{"formula": "TaS2", "sg": "R-3m", "xc": "RPA@r2SCAN", "formation enthalpy [eV per atom]": -1.21, "measured": "TaS2 (P63/mmc): formation enthalpy = -354 kJ/mol (powder, Kubaschewski's thermochemical tables)"}